How well do first-principles methods describe C7H6FNO4 (C2/c)?

Volume: calculated: r2SCAN+rVV10 9.6 Å³/atom | measured: 10.25 Å³/atom (293 K, diffraction)